Simulation summary

Within GW (G₀W₀@PBE), cubic SrTiO3 (space group Pm-3m) (started as Pm-3m) is found to have a calculated E_g of 3.39 eV. In experiments on SrTiO3 (Pm-3m), the band gap is 3.22 eV.
Within PET-OMat-S (machine-learned potential), Sr2NiOsO6 (space group P4/mmm) is found to have a bulk modulus of 124 GPa.
Within PBEsol, NiPdGe2 (space group #11) (-1.5% biaxial strain in the (001) plane) is found to have an electronic density of states near the Fermi level (within about 0.2 eV) of 0.336 states/eV per atom.
Within PBE+D3(BJ), ordered W0.25Mo0.75Se2 (space group #187) (+1% uniaxial strain along [1-100]) is found to have a lowest Γ-point phonon frequency excluding acoustic modes (imaginary reported as negative) of 19.23 cm-1 and an average high-frequency dielectric constant of 14.05.
Within PBE+D3(BJ), 1T-TiSe2 (space group P-3m1) (+1.5% biaxial strain in the (0001) plane, other dimensions held) is found to have an average nearest-neighbor distance of 2.553 Å, a shortest Ti nearest-neighbour distance of 2.553 Å and a maximum first-shell bond length around titanium of 2.553 Å.
Within PBE, double perovskite NbScBa2O6 is found to have an a-axis lattice constant of 8.289 Å, a volumetric mass density of 5.930 g/cc and an average nearest-neighbor distance of 2.207 Å. Measurements on it find a = 8.234 Å (X-ray powder diffraction).
hcp Re (space group #194) (+1% biaxial strain in the (11-20) plane) was studied in PET-OMat-S (machine-learned potential) (remark: without LO-TO splitting), where its maximum zone-center phonon frequency (no LO-TO splitting) equals 104 cm-1.
Ga2Al2SbPAs2 (space group C2) was studied in GFN1-xTB (tight binding), where its cell volume per atom equals 23.5 A^3/atom.
Within PET-OMat-S+D3(BJ) (machine-learned potential), SnTiS3Se (space group #156) (remark: without LO-TO splitting) is found to have a maximum zone-center phonon frequency (no LO-TO splitting) of 367 cm-1.
In4Au (space group #139) was studied in PET-OMat-S (machine-learned potential) (remark: doubtful: it relaxed to a cell whose proportions differ from the given one's by over 8%; without LO-TO splitting), where its maximum zone-center phonon frequency (no LO-TO splitting) equals 100 cm-1.
Mo3ReS8 (space group P-6m2) (at 3 GPa) was studied in PBE+D3(BJ), where its volume strain ε_V equals -4.746 %.
ordered Sn0.1Si0.9 (space group #82) (on the lattice of GeSi9) was studied in LDA (remark: doubtful), where its electron effective mass equals 0.25 m0.
Within PBE, BiPb (space group #123) (-1% biaxial strain in the (110) plane) (remark: doubtful: the k-mesh, or the interpolation on it, may be too coarse) is found to have an a-axis lattice constant of 3.545 Å, a cell parameter along the c axis of 5.121 Å, an average nearest-neighbor distance of 3.545 Å, a shortest Pb nearest-neighbour distance of 3.545 Å, a maximum first-shell bond length around lead of 3.606 Å and a perpendicular strain ε_⊥ along the (110) normal of 1.605 %.
Within PW91, WP (space group #187) is found to have an electronic density of states near the Fermi level (within about 0.2 eV) of 0.404 states/eV per atom and an average v_F of 6.503 10⁵ m/s.
Within PBE+D3(BJ), alpha-cristobalite GeO2 (space group P41212) (-1.6% biaxial strain in the (110) plane) is found to have a calculated E_g (direct) of 3.117 eV. Measurements on unstrained GeO2 (rutile, P42/mnm) find a band gap of 4.68 eV.
Cr4ZnCuO8 (space group #119) (+3.6% biaxial strain in the (100) plane) was studied in LDA, where its electronic density of states near the Fermi level (within about 0.4 eV) equals 0.364 states/eV per atom, its DOS spin polarization near E_F equals -13.45 % and its max. atomic spin moment m_s equals 2.575 μ_B.
Within LDA, Ti2Ni2GeSi (space group P21/m) (+1% biaxial strain in the (010) plane) is found to have a cell volume per atom of 12.8 A^3/atom.
Within r2SCAN, KIO3 (space group P1) (remark: doubtful) is found to have a ΔE_f of -1.11 eV/atom. As measured, it has a formation enthalpy of -508.4 kJ/mol (298 K).
ordered Ga0.5Al1.5O3 (space group #146) (-2.4% biaxial strain in the (0001) plane) was studied in PBEsol, where its calculated E_g (direct) equals 4.863 eV. Experimentally, Ga0.5Al1.5O3 (alloy, R-3c) has a band gap of 7.88 eV (film, XPS energy-loss onset).
Within LDA, WZrC2 (space group #25) (-2% uniaxial strain along [001]) is found to have an electronic density of states near the Fermi level (within about 0.2 eV) of 0.710 states/eV per atom, an average v_F of 3.156 10⁵ m/s, a ΔE vs. the undeformed cell of 5.410 meV per atom and an applied uniaxial stress (σ > 0 for tension) of -8.074 GPa.
Within PBE, orthorhombic SnZnN2 (space group #33) is found to have a cell volume per atom of 13.9 A^3/atom.
Within PBEsol, Ga2InP3 (space group #119) is found to have an isotropic shear modulus μ (Hill approximation) of 43.86 GPa, an E_Hill of 110.8 GPa, a single-crystal elastic constant C11 of 144.2 GPa, a single-crystal elastic constant C12 of 30.08 GPa and a single-crystal elastic constant C13 of 57.65 GPa.
Within PBE+D3(BJ), ScI3 (space group #162) is found to have a cell volume per atom of 37.0 A^3/atom.
Bi2Zn2Li3 (space group #12) was studied in PBEsol, where its electronic density of states near the Fermi level (within about 0.2 eV) equals 0.255 states/eV per atom.
Within PBEsol, FeLa2NaO6 (space group #148) is found to have an electron effective mass of 1.36 m0.
AlInO3 (space group #160) (-1.5% biaxial strain in the (10-10) plane) was studied in PBE, where its ΔE vs. the undeformed cell equals 4.978 meV per atom and its average in-plane stress (tensile positive) equals -4.539 GPa.
Within PET-OMat-S (machine-learned potential), a sheet of Nb2CS2 (+1% uniaxial strain along a shortest lattice vector) is found to have a ΔE vs. the undeformed cell of 1.041 meV per atom and a uniaxial stress (tension positive) of 1.777 N/m.
Within GW (G₀W₀@PBE), AlGa2P2As (space group #156) (at 2 GPa) is found to have a calculated E_g of 2.04 eV.
InYN2 (space group #164) (at 6 GPa) was studied in PET-OMat-S (machine-learned potential), where its cell volume per atom equals 13.4 A^3/atom.
ZnNiCo4S8 (space group F-43m) was studied in PET-OMat-S (machine-learned potential), where its lowest Γ-point phonon frequency excluding acoustic modes (imaginary reported as negative) equals 108.7 cm-1.
Al3YIn2N6 (space group #8) (+0.5% biaxial strain in the (001) plane) was studied in PBEsol, where its cell volume per atom equals 13.2 A^3/atom.
Within HSE06, NdC3O6H3 (space group #160) is found to have a calculated E_g of 0.00 eV.